Simulation summary

Fe3CoNi2 [P4/mmm], +2% isotropic strain within the (001) plane | DFT (PBE) | unit-cell parameter a: 2.568 angstrom | unit cell dimension c: 10.43 angstrom | D_calc: 8.303 g/cc | mean NN distance: 2.510 angstrom | shortest Ni–neighbor distance in the first coordination shell: 2.518 angstrom | first-shell Ni bond distance (max.): 2.568 angstrom
BaSrHf2O6 [P4/mmm], +2% uniaxial strain along [010], other dimensions held | DFT (r2SCAN) | conduction-band effective mass: 0.49 m0
GeSb2S2Te2, atomically thin sheet | DFT (r2SCAN) (remark: doubtful) | conduction band minimum below the vacuum level: 5.48 eV
ordered CdS0.5Se0.5 [P3m1], external pressure of 2 GPa | GW (G₀W₀@PBEsol) | calculated smallest direct gap: 1.470 eV
Bi2TiScO6 [Amm2] | r2SCAN+rVV10 (remark: doubtful: it includes the strain energy of another functional's geometry) | enthalpy of formation: -2.42 eV per atom
Hf3NbS8 [P2/m] | DFT (LDA) | near-Fermi-level density of states (DOS, window half-width ≈ 0.4 eV): 0.254 states/eV per atom
AgCuIn4 [I422], -2% isotropic strain within the (110) plane | DFT (PBEsol) (remark: doubtful) | strain energy: 4.456 meV atom⁻¹
Sr3Bi2O8 [R-3m] | DFT (r2SCAN) | conduction-band effective mass: 0.33 m0
Ag2CoSb [Fm-3m] | r2SCAN+rVV10 (remark: not the ground state) | magnetization M: 0.51 μB/atom
NaGa4 [I4/mmm], -1.2% isotropic strain within the (001) plane | PBE+D3(BJ) | volume: 19.3 Å3/atom; vs experiment: unstrained NaGa4 (I4/mmm): volume 20.17 Å³/atom (diffraction)
cubic BaTiO3 | WC | volume: 12.6 Å3/atom; vs experiment: volume 13.14 Å³/atom (298 K, diffraction)
ordered CuIn0.5Ga0.5O2 [P-3m1] | DFT (PBEsol) | compression modulus: 146 GPa
BaCdBiF [P4/nmm] | DFT (PBEsol) (remark: doubtful: it includes the strain energy of another functional's geometry) | enthalpy of formation: -1.72 eV per atom
Hf2TiC3 [P2/m], -2.4% biaxial strain in the (001) plane | DFT (PBEsol) (remark: doubtful) | strain energy: 23.65 meV atom⁻¹
SnSi2Ge3 [P3m1], +1% uniaxial strain along [0001] | DFT (LDA) | mean lateral strain ε_lat: -0.176 %
NiLiF3 [Pm-3m] | DFT (PBEsol) (remark: doubtful) | D_calc: 3.552 g/cc | mean NN distance: 2.088 angstrom | unit-cell parameter a: 3.856 angstrom | ⟨d⟩ from the Li site to its 12 NNs: 2.727 angstrom
3R-MoSe2 [R3m] | GFN1-xTB (tight binding) (remark: doubtful: it relaxed to a cell whose proportions differ from the given one's by over 8%) | conduction-band effective mass: 0.93 m0; vs experiment: MoSe2 (P63/mmc): electron mass 0.8 m_e (monolayer)
Ge2Sc2Te5 [R3m] | rev-vdW-DF2 | unit-cell parameter a: 4.086 angstrom | unit cell dimension c: 53.81 angstrom | D_calc: 5.592 g/cc | mean NN distance: 2.842 angstrom | shortest Te–neighbor distance in the first coordination shell: 2.787 angstrom | first-shell Te bond distance (max.): 3.022 angstrom
WMo2 [P-3m1] | SCAN | near-Fermi-level density of states (DOS, window half-width ≈ 0.2 eV): 0.498 states/eV per atom | Fermi velocity averaged over the Fermi surface: 8.177 10⁵ m/s
ZnGeN2 [P3m1], in the ZnSiN2 lattice | MACE-MPA-0 (machine-learned potential) (remark: without LO-TO splitting) | highest-frequency Γ mode without LO–TO splitting: 788 1/cm; vs experiment: unstrained ZnGeN2 (Pna21): highest zone-centre phonon 785.9 cm⁻¹ (single crystal, polarized micro-Raman)
LaYO3 [P3m1] | hybrid DFT (HSE06) | calculated smallest direct gap: 5.940 eV
S [P3121], +0.8% biaxial strain in the (11-20) plane | HSE06@PBE | calculated bandgap: 2.67 eV; vs experiment: unstrained S (Fddd): band gap 2.65 eV (298 K)
HfSn5N8 [I-4] | PET-OMat-S (machine-learned potential) | lowest optical phonon frequency at Γ (imaginary shown as negative): 67.26 1/cm
Na2AgNiF6 [P21/c] | PBE+U | max. atomic spin moment ms: 1.790 Bohr magnetons
TaO2F [P4/mmm] | PW91 | calculated smallest direct gap: 2.514 eV; vs experiment: TaO2F (perovskite-type with empty A site, Pm-3m): band gap 4.1 eV (powder, diffuse reflectance)
NaSn2As2 [R-3m], external pressure of 1 GPa | DFT (PBEsol) | volume change: -2.512 %
SiC [P-6m2], -1% uniaxial deformation along [1-100] | r2SCAN+rVV10 | unit-cell parameter a: 3.058 angstrom | unit cell dimension c: 6.830 angstrom | D_calc: 2.391 g/cc | mean NN distance: 1.768 angstrom | shortest C–neighbor distance in the first coordination shell: 1.768 angstrom | first-shell C bond distance (max.): 1.774 angstrom; vs experiment: unstrained SiC (phase not stated): density 3.22 g/cm³ (whisker)
Sn2Ta2TiSe10 [P3m1] | vdW-DF-cx | enthalpy of formation: -0.67 eV per atom
Cd2ZnS3 [Imm2], external pressure of 3 GPa | DFT (PBE) | lowest optical phonon frequency at Γ (imaginary shown as negative): 45.56 1/cm | mean electronic dielectric constant ε∞: 6.090 | static refractive index n(0) averaged over directions: 2.468
ordered Si0.5Ge0.5 [R-3m], +1% uniaxial deformation along [11-20] | DFT (PBE) | lowest optical phonon frequency at Γ (imaginary shown as negative): 83.61 1/cm
hexagonal CdSe | DFT (LDA) (remark: without LO-TO splitting) | highest-frequency Γ mode without LO–TO splitting: 193 1/cm
InSc2BN4 [Cm] | DFT (PBEsol) | conduction-band effective mass: 0.19 m0